Compound & Symmetry & Case & Theory & Remark & Result & expt. \\
\hline
hexagonal C$_{2}$MoN$_{2}$Zr$_{3}$ & P-6m2, hexagonal & - & PET-OMAD-S (machine-learned potential) & - & cell volume per atom 11.4 Å³ per atom & - \\
Zr2AlSb3 & P-4m2 & - & SCAN & - & ΔH$_{f}$ -0.64 eV per atom & - \\
tetragonal MoO$_{4}$Sr & P4/nbm, tetragonal & - & DFT-PBEsol & - & density ρ 4.804 g cm⁻³; mean NN distance 1.913 Å; lattice parameter a 5.841 Å; cell parameter along the c axis 5.016 Å; ⟨d⟩ from the Mo site to its 4 NNs 1.779 Å & MoO4Sr (I41/a): density = 4.662 g/cm³ (298 K) \\
cubic Cu$_{4}$HfPt & F-43m, cubic & - & SevenNet-l3i5 (machine-learned potential) & - & B$_{0}$ 156 GPa & - \\
tetragonal LaO$_{2}$SSc & P4mm, tetragonal & - & TASK & - & m$_{h}$* (harmonic average over directions) 0.960 m₀ & - \\
trigonal AgC$_{2}$N$_{3}$ & P3$_{1}$21, trigonal & +1% axial strain in the [1-100] direction & DFT-r2SCAN & - & cell parameter along the c axis 23.80 Å; density ρ 3.354 g cm⁻³; mean NN distance 1.334 Å; min. N–1NN distance 1.167 Å; distance from nitrogen to the furthest atom in its first coordination sphere 1.283 Å; average lateral strain -0.333 % & unstrained AgC2N3 (P3121): a = 3.599, c = 22.859 Å (single crystal, 293 K, single-crystal X-ray diffraction) \\
cubic IrMgNiZr & F-43m, cubic & - & SevenNet-l3i5 (machine-learned potential) & - & cell volume per atom 16.2 Å³ per atom & - \\
TaTi2Ru3 & P4/mmm & - & OFR2 & - & cell volume per atom 14.7 Å³ per atom & - \\
Li6PO5I & F-43m & - & DFT-PBEsol & without LO-TO splitting & maximum zone-center phonon frequency (no LO-TO splitting) 997 cm⁻¹ & - \\
C40 CrSi2 & P6222 & at 15 GPa & TASK & - & calculated E$_{g}$^dir 0.902 eV & CrSi2 (P6222) at ambient pressure: smallest direct gap = 0.67 eV (optical absorption) \\
BaSrCd4Ag2Zn2 & Amm2 & - & DFT-r2SCAN & - & cell volume per atom 24.8 Å³ per atom & - \\
orthorhombic ordered BaSe$_{0.25}$Te$_{0.75}$ & Pmmm, orthorhombic & at 4.5 GPa & HISS+SOC & - & calculated electronic band gap 2.05 eV & - \\
hexagonal Se$_{2}$SnTa & P-6m2, hexagonal & - & DFT (LDA) & - & cell volume per atom 22.3 Å³ per atom & - \\
tetragonal BaBiClO$_{2}$ & I4mm, tetragonal & - & GW (G₀W₀@r²SCAN) & - & calculated electronic band gap 2.83 eV & BaBiClO2 (Cmcm): band gap = 3.71 eV (powder, UV-vis diffuse reflectance) \\
monoclinic BaPb$_{3}$S$_{6}$Zn$_{2}$ & C2/m, monoclinic & - & RS-DDH & - & calculated electronic band gap 1.54 eV & - \\
tetragonal O$_{6}$SrTa$_{2}$ & P4/mmm, tetragonal & - & DFT-PBEsol & - & Hill-averaged shear modulus G$_{H}$ 97.72 GPa; Young's modulus (Voigt–Reuss–Hill average) 254.2 GPa; C$_{11}$ 450.6 GPa; C$_{12}$ 62.56 GPa; C$_{13}$ 111.2 GPa & - \\
orthorhombic Al$_{5}$MoTi$_{2}$ & Pmmm, orthorhombic & - & DFT-r2SCAN & - & density ρ 4.372 g cm⁻³; mean NN distance 2.722 Å; lattice parameter a 3.794 Å; cell parameter along the b axis 4.056 Å; cell parameter along the c axis 8.061 Å; ⟨d⟩ from the Mo site to its 12 NNs 2.801 Å & - \\
rhombohedral B$_{4}$InP$_{5}$ & R3m, rhombohedral & - & DFT-PBEsol & - & cell volume per atom 13.6 Å³ per atom & - \\
rhombohedral In$_{3}$Te$_{4}$ & R-3m, rhombohedral & -1% (0001) biaxial strain & DFT (LDA) & - & DOS within ~0.2 eV of E$_{F}$ 0.234 states/eV per atom; ΔE vs. the undeformed cell 1.276 meV/atom; mean biaxial stress (tension positive) -0.793 GPa & - \\
K2NaCaF6 & Fm-3m & at 6 GPa & DFT-r2SCAN & - & min. optical phonon freq. at Γ (imag. as negative) -106.2 cm⁻¹ & - \\
tetragonal Al$_{2}$InLi$_{3}$S$_{6}$ & I-4, tetragonal & - & DFT-PBEsol & - & total (electronic + ionic) dielectric constant 7.3 & - \\
MgYIr2Ge2 & P-3m1 & - & DFT-r2SCAN & - & min. optical phonon freq. at Γ (imag. as negative) 78.23 cm⁻¹ & - \\
tetragonal Al$_{3}$P$_{2}$Sb & I-4m2, tetragonal & - & DFT-PBEsol & - & min. optical phonon freq. at Γ (imag. as negative) 77.99 cm⁻¹; directionally averaged lattice thermal conductivity κ$_{L}$ at 300 K 26.51 W/(m K); κ$_{L}$ perpendicular to c at 300 K 31.03 W/(m K); orientation-averaged phonon thermal conductivity at 300 K for isotopically pure material 26.85 W/(m K) & - \\
wurtzite GaSb & P6$_{3}$mc, hexagonal & - & DFT-PBEsol & - & min. optical phonon freq. at Γ (imag. as negative) 36.82 cm⁻¹; κ$_{L}$ perpendicular to c at 300 K 24.60 W/(m K) & GaSb (zincblende, F-43m): thermal conductivity = 0.33 W/(cm K) \\
cubic CoMnSnTi & F-43m, cubic & -1.5% (001) biaxial strain & DFT-r2SCAN & - & ΔE vs. the undeformed cell 7.462 meV/atom; mean biaxial stress (tension positive) -5.914 GPa & - \\
monoclinic Ba$_{3}$Ca$_{2}$F$_{6}$Sr & C2/m, monoclinic & - & DFT-PBEsol & - & cell volume per atom 26.2 Å³ per atom & - \\
monoclinic ordered Ba$_{0.5}$Sr$_{0.5}$Ta$_{2}$O$_{6}$ & P2/m, monoclinic & - & HISS & - & Debye temperature (elastic) 421.6 K & - \\
Ba2MgS2Br2 & I4/mmm & - & MGGAC & - & m$_{e}$* 0.77 m₀ & - \\
rhombohedral B$_{2}$GeMgO$_{6}$ & R-3, rhombohedral & - & PET-OMat-S (machine-learned potential) & without LO-TO splitting & maximum zone-center phonon frequency (no LO-TO splitting) 1207 cm⁻¹ & - \\
rhombohedral CaN$_{2}$Zr & R-3m, rhombohedral & - & vdW-DF2 & - & cell volume per atom 14.0 Å³ per atom & - \\
monoclinic I$_{2}$Se$_{2}$Ti & C2/m, monoclinic & - & GAM & doubtful & average ε$_{∞}$ 9.085; long-wavelength index of refraction (isotropic average) 3.014 & - \\
tetragonal Pt$_{8}$Ta & I4/mmm, tetragonal & +0.8% axial strain in the [100] direction & EAM (force field) & without LO-TO splitting & maximum zone-center phonon frequency (no LO-TO splitting) 144 cm⁻¹ & - \\